Q: What does CHGNet 0.3.0 (machine-learned potential) give for tristrontium diarsenide (Sr3As2) in Immm, No. 71?
A: The volume per atom is 39.5 A^3/atom.

Task: estimate the DFT-PBEsol result for Zr6AlAs2 in P-62m.
Answer: volume per atom 19.8 A^3/atom

Task: estimate the MACE-MPA-0 (machine-learned potential) result for Zr2TiPt2Ni in P21/m.
Answer: volume per atom 17.6 A^3/atom

Q: What does DFT (r2SCAN) give for scheelite-type lutetium vanadate?
A: The volume per atom is 11.4 A^3/atom.
As measured, LuVO4 (I41/amd) has a volume of 12.80 Å³/atom (298 K, diffraction).